As measured, unstrained AgAlSe2 (chalcopyrite, I-42d) has a band gap of 2.55 eV. We ran MS2 on chalcopyrite AgAlSe2 (I-42d) (+1.6% uniaxial strain along [110], other dimensions held) and found that its calculated band gap is 1.63 eV. We ran HSE06 on ordered PbS0.25Se0.5Te0.25 (R3m) (R3m-ordered, unlike-pair fraction 20%) and found that its calculated band gap is 0.88 eV. We ran GLLB-SC on BeSe2 (Pnnm) and found that its calculated band gap is 0.93 eV. When Si2H8N2 (P21/c) (pressurized to 2 GPa) is calculated with LDA, the calculated band gap is 2.41 eV. We ran LAK on MgSn2O3 (Pmn21) (under biaxial strain of +2% in the (001) plane, other dimensions fixed) and found that its calculated band gap is 1.83 eV. We ran GGA-PBEsol on Am4AsP3 (Pm-3m) and found that its calculated band gap is 0.00 eV. As measured, P2O5 (amorphous) has an optical gap of 8.6 eV (UV absorption edge). When phosphorus pentoxide (C2/c) is calculated with HSE06, the calculated band gap is 7.24 eV. We ran GGA-PBEsol on YBi2S4Cl (C2/m) (pressurized to 0.5 GPa) and found that its calculated band gap is 1.53 eV. When V2TaHfC4 (C2/m) is calculated with r²SCAN, the calculated band gap is 0.00 eV. Measurements on SnS2 (P-3m1) at ambient pressure find a band gap of 2.28 eV (single crystal, XPS and inverse photoemission). We ran HSE06 on tin disulfide (Fd-3m) (pressurized to 3 GPa) and found that its calculated band gap is 2.04 eV. When ordered Mg0.5Zn0.5In (R-3m) (same cell size and shape as AgZnIn2) is calculated with AM05, the calculated band gap is 0.00 eV. We ran HSE06 on MnMg2IBr5 (Cm) (ferromagnetic (001) planes stacked antiferromagnetically) and found that its calculated band gap is 4.63 eV.